Calculated properties

Q: What does GGA-PBE give for Zn4Se3Te (Cm) (remark: doubtful: it includes the strain energy of another functional's geometry)?
A: The ΔH_f is -0.6 eV atom⁻¹.

Q: What does GGA-PBE give for Ga5AlN6 (P31m) (+1.5% biaxial strain in the (0001) plane)?
A: The strain energy per atom is 6.446 meV per atom and the mean in-plane stress σ_∥ (positive = tensile) is 5.771 GPa.

Task: estimate the GGA-PBEsol result for Cd2SrP2 (P-3m1).
Answer: lowest ω_opt(Γ) (< 0 if imaginary) 71.89 cm^-1

Task: estimate the PBE+D3(BJ) result for SnSeTe (P63mc) (lattice fixed to that of MoSeTe) (remark: without LO-TO splitting).
Answer: top zone-centre optical mode 179 cm^-1

Task: estimate the GGA-PBE result for TaNbTi2Si8 (Pmm2).
Answer: density ρ 5.587 g/cm³, mean nearest-neighbour (NN) spacing 2.517 Å, cell length a 3.550 Å, b 3.586 Å, lattice constant c 13.87 Å and ⟨d⟩ from the Ta site to its 10 NNs 2.723 Å

Q: What does GGA-PBEsol give for ZnCdSSe (P3m1)?
A: The average volume per atom is 24 Å³/atom.

Task: estimate the PBE+D3(BJ) result for GaInS2 (P-6m2) (+3% equibiaxial strain in (0001)) (remark: without LO-TO splitting).
Answer: top zone-centre optical mode 312 cm^-1

When unstrained Fe5Si3 (D8_8 (Mn5Si3 type), P63/mcm) is measured, the saturation moment per atom is 0.606 μB (0 K).
Q: What does GGA-PBE give for xifengite (Fe5Si3) (+2% equibiaxial strain in (0001))?
A: The magnetization M is 1.0 Bohr magnetons per atom.

Experiment gives NiSi (Pnma) a formation enthalpy of -20.6 kcal/mol (298 K).
Q: What does LDA give for MnP-type nickel monosilicide (Pnma)?
A: The ΔH_f is -0.6 eV atom⁻¹.

Q: What does LAK give for K2NiF4-type MoSr2O4 (remark: doubtful: it includes the strain energy of another functional's geometry)?
A: The ΔH_f is -2.8 eV atom⁻¹.

Task: estimate the r²SCAN result for Al2Sc5N7 (C2/m).
Answer: average volume per atom 11 Å³/atom

Task: estimate the PET-OMat-S (machine-learned potential) result for FeMgO2 (P4/mmm).
Answer: average volume per atom 11 Å³/atom

Q: What does LDA give for Au (Im-3m)?
A: The mean magnitude of the group velocity on the Fermi surface is 14.35 10⁵ m/s, the single-crystal elastic constant C11 is 183.0 GPa, the single-crystal elastic constant C12 is 193.8 GPa and the single-crystal elastic constant C44 is 75.48 GPa.

Task: estimate the WC result for Na2TaNbO6 (R3) (remark: doubtful: it includes the strain energy of another functional's geometry).
Answer: ΔH_f -2.6 eV atom⁻¹

Q: What does GGA-PBE give for Al3P2As (P3m1)?
A: The directional harmonic mean hole mass ⟨1/m_h*⟩⁻¹ is 0.308 m0.

Experiment gives unstrained AgCl (Fm-3m) a band gap of 3.0 eV.
Q: What does GW (G0W0 from PBE) give for chlorargyrite (silver(I) chloride) (lattice fixed to that of NaCl)?
A: The calculated E_gap is 2.2 eV.

Q: What does GGA-PBE give for PbCdSe2 (R-3m)?
A: The conduction-band effective mass is 0.20 m0.

Measurements on SiC (phase not stated) find a formation enthalpy of -15 kcal/mol (298 K).
Q: What does WC give for carborundum (P3m1)?
A: The ΔH_f is -0.3 eV atom⁻¹.

Task: estimate the PBE+U result for orthorhombic perovskite gadolinium orthogallate.
Answer: magnetization M 1.4 Bohr magnetons per atom

Experiment gives unstrained SnO2 (P42/mnm) a bulk modulus of 212.3 GPa (adiabatic).
Task: estimate the SevenNet-0 (machine-learned potential) result for fluorite-type stannic oxide (lattice fixed to that of ZrO2).
Answer: bulk modulus B 192 GPa

Q: What does GGA-PBE give for tungsten monophosphide (P-6m2) (+3% biaxial strain in (0001), no Poisson relaxation)?
A: The density of states within about 0.2 eV of the Fermi energy is 0.448 states/eV per atom, the mean magnitude of the group velocity on the Fermi surface is 6.012 10⁵ m/s, the strain energy per atom is 38.44 meV per atom and the mean in-plane stress σ_∥ (positive = tensile) is 13.04 GPa.

Q: What does GGA-PBEsol give for GaIn2PAs2 (Cm) (-2% equibiaxial strain in (001))?
A: The lowest ω_opt(Γ) (< 0 if imaginary) is 52.86 cm^-1.

Q: What does MS2 give for Ge3Si5C4 (Pm) (under 15 GPa)?
A: The average volume per atom is 12 Å³/atom.

Task: estimate the LDA result for TaPtSe4 (P2/m).
Answer: density of states within about 0.2 eV of the Fermi energy 0.517 states/eV per atom

Q: What does GGA-PBE give for NiCo4Y (P-6m2) (applied [11-20]–[0001] shear of +4.5%)?
A: The mean nearest-neighbour (NN) spacing is 2.464 Å, the shortest Y–neighbor distance in the first coordination shell is 2.825 Å and the longest center-to-vertex distance in the Y coordination polyhedron is 3.219 Å.

Q: What does GGA-PBEsol give for SnCd2SiO6 (R3) (-1.2% equibiaxial strain in (10-10))?
A: The lattice constant c is 14.62 Å, the density ρ is 6.741 g/cm³, the mean nearest-neighbour (NN) spacing is 1.913 Å, the shortest O–neighbor distance in the first coordination shell is 1.789 Å, the longest center-to-vertex distance in the O coordination polyhedron is 2.188 Å and the strain along the (10-10) plane normal is 1.029 %.

Task: estimate the PBE+D4 result for AgPO2H2 (C2/m).
Answer: conduction-band effective mass 0.73 m0

Task: estimate the PET-OMat-S (machine-learned potential) result for zirconium(IV) selenide (Fm-3m).
Answer: average volume per atom 24 Å³/atom

In the lab, PbO (phase not stated) shows a band gap of 1.9 eV (298 K).
Task: estimate the LDA result for lead monoxide (Pmn21).
Answer: calculated E_gap 1.6 eV

Q: What does GGA-PBEsol give for IrRu (P4/mmm) (remark: without LO-TO splitting)?
A: The top zone-centre optical mode is 180 cm^-1.

Q: What does HSE06@PBE give for AlGaInN3 (Cmc21) (+1.5% equibiaxial strain in (010))?
A: The calculated E_gap is 2.5 eV.

Task: estimate the SCAN result for GeSn3C4 (R3m).
Answer: density of states within about 0.2 eV of the Fermi energy 0.164 states/eV per atom